DFT results

At the DFT-r2SCAN level, the (101) surface of phi-AgIn2 in I4/mcm (11.1 Å film) (remark: doubtful) shows a N(E) within ~0.2 eV of E_F of 0.368 states/eV per atom.
At the DFT-PBEsol level, HfSn2SiO8 in Cmm2 shows a cell length a of 6.555 Å, a unit cell dimension b of 6.570 Å and a lattice constant c of 6.173 Å.
At the vdW-DF-cx level, a nanosheet of alpha-MoO3 (1 layer thick) shows a theoretical smallest valence-to-conduction band gap at the same k-point of 2.448 eV. Experiment gives MoO3 (orthorhombic alpha-MoO3, Pnma) a smallest direct gap of 3.2 eV (nanostructure, diffuse reflectance spectroscopy).
According to PBEsol+D3(BJ), the (11-20) surface of AlH3 in R-3c (11.2 Å film) has a theoretical smallest valence-to-conduction band gap at the same k-point of 1.987 eV. Experimentally, bulk AlH3 (R-3c) has an optical gap of 3.72 eV (powder, UV-vis diffuse reflectance absorption edge).
According to DFT-r2SCAN, Ta2NbN3 in P3, no. 143 has a N(E) within ~0.4 eV of E_F of 0.103 states/eV per atom.
At the HSEsol level, the (100) surface of HfNF in Pmn21 (8.3 Å film) shows a theoretical E_g of 2.95 eV.
At the DFT-PBEsol level, a neutral Si vacancy (site 6 of 8) in Hf3ZrTi4Si8 in Pm (32-atom cell) shows a mean outward displacement of first-shell atoms from the defect site of -0.036 Å and a greatest distance moved by any host atom of 0.086 Å.
According to DFT-PBEsol, the MgZr2TiBi2 (100) surface in Immm, no. 71 (film 8.3 angstroms in thickness) has a N(E) within ~0.2 eV of E_F of 0.931 states/eV per atom.